Simulation summary

YNi2B2C in I4/mmm, (100) surface, 5.3 Å slab by r²SCAN+rVV10 (remark: doubtful: it includes the strain energy of another functional's geometry) → surface energy 2.6 J/m2
kotulskite (PdTe), (10-10) surface, 3.6 Å slab by PBEsol+DMFT → largest lasting moment of a d shell in the paramagnet 0.029 μB, largest instantaneous moment of a d shell 0.698 μB, mass enhancement of the quasiparticles 1.025
MgScRhPd in F-43m, (110) surface, 4.5 Å slab by optB86b-vdW (remark: doubtful) → work function 4.1 eV
Sn2SSe3 in P3m1, Al dopant on a Sn site (Al_Sn) (site 1 of 4), substituted fraction x = 1/12 by DFT (LDA) (remark: doubtful: it includes the strain energy of another functional's geometry) → substitution energy -0.7 eV
palmierite-type Ba3Nb2O8 by DFT-r2SCAN → formation energy -3.2 eV/atom
TiMnFe4 in F-43m, neutral Ti monovacancy (V_Ti), simulation box of 24 atoms by DFT-PBEsol (remark: doubtful) → density of states within about 0.4 eV of the Fermi level 1.180 states/eV per atom, spin polarisation near the Fermi level 20.08 %, net spin moment of the cell 37.44 μB, largest spin moment on one atom 3.206 μB
Zr3Mn3Ir3SiGe2 in Imm2 by DFT-PBEsol → volume 14 Å³/atom
Sc2Ti2Sn2O in I4/mmm by PBEsol+DMFT → largest lasting moment of a d shell in the paramagnet 0.348 μB, largest instantaneous moment of a d shell 1.654 μB
MgCdZn3Te5, (010)-oriented slab, about 9 Å thick, orientation given in the ordered crystal's axes, with sulfur in place of the outermost tellurium by DFT-HSE06 → calculated band gap 2.4 eV
Mn2Al in I4/mmm, (101) surface, 10.5 Å film by DFT (LDA) (remark: doubtful: it includes the strain energy of another functional's geometry) → surface energy 3.4 J/m2
Sc6Sn2O in Fm-3m, (111) surface, 20.5 Å film by DFT (LDA) → work function 3.5 eV
TiHf2S6 in P-31m by DFT-HSE06 → calculated smallest direct gap 2.039 eV
Mo6GaSi in Pm-3, W dopant on a Mo site (W_Mo), substituted fraction x = 1/24 by HISS → density of states within about 0.4 eV of the Fermi level 0.372 states/eV per atom
La2CuSi in R3m, neutral Si monovacancy (V_Si), simulation box of 32 atoms by DFT-r2SCAN → density of states within about 0.4 eV of the Fermi level 0.822 states/eV per atom
Lu5Ir2 in C2/c by DFT-r2SCAN → lattice constant a 15.12 Å, lattice constant b 6.378 Å, lattice constant c 7.059 Å, density 12.38 g/cm³, mean distance to the nearest neighbour 2.743 Å, β of the conventional cell 96.97 ° [measured: a = 15.062, b = 6.279, c = 7.073 Å (on the paper's own axes)]
Mg2Sc6C in Fm-3m by DFT-HSE06 → density of states within about 0.4 eV of the Fermi level 0.664 states/eV per atom
PbSnO3 in R3c by DFT-r2SCAN → shear modulus (Hill average) 68.93 GPa, Young's modulus (Hill average) 177.0 GPa, elastic constant C11 252.7 GPa, elastic constant C12 119.5 GPa, elastic constant C13 74.26 GPa, elastic constant C33 204.8 GPa
Mg2Cd3S4Se in R3m, (11-20) surface, 8.2 Å slab by TPSS (remark: doubtful: it includes the strain energy of another functional's geometry) → surface energy 0.4 J/m2
Ta2VO6 in C2/m, (010) surface, 3.7 Å slab by TM → ionization potential 3.7 eV
Zr3SSe5 in P3m1, neutral S monovacancy (V_S), simulation box of 36 atoms by r²SCAN+D3(BJ) → mean outward shift of the defect site's first shell of neighbours 0.079 Å, largest shift of a host atom 0.083 Å
Ca2PbSnO6 in P21/c, (010) surface, 5.8 Å film by AM05 → ionization potential 5.4 eV
YMoO3 in Pnma, (100) surface, 8.8 Å slab by PET-OMat-S (machine-learned potential) (remark: not the ground state) → surface energy 1.5 J/m2
CdZn3S4 in Cm, (010) surface, 7.7 Å film by DFT (LDA) → electron affinity 4.0 eV
beta-Mn-type Mo3Al2C, Co dopant on a Mo site (Co_Mo), substituted fraction x = 1/12 by HISS → density of states within about 0.4 eV of the Fermi level 0.356 states/eV per atom